Calculated properties

α-chromium metal, P = 9 GPa; CHGNet 0.3.0 (machine-learned potential); volume: 11.3 Å³/atom; vs measured: Cr (Im-3m) at ambient pressure: volume = 11.99 Å³/atom (diffraction)
RuNiBi₂ in P3̄m1, (0001)-plane biaxial strain: +1.6%, cell clamped out of plane; vdW-DF2; density of states within about 0.2 eV of the Fermi level: 0.983 states/eV per atom; energy relative to the unstrained cell: 5.978 meV/atom; mean in-plane stress, positive in tension: 2.366 GPa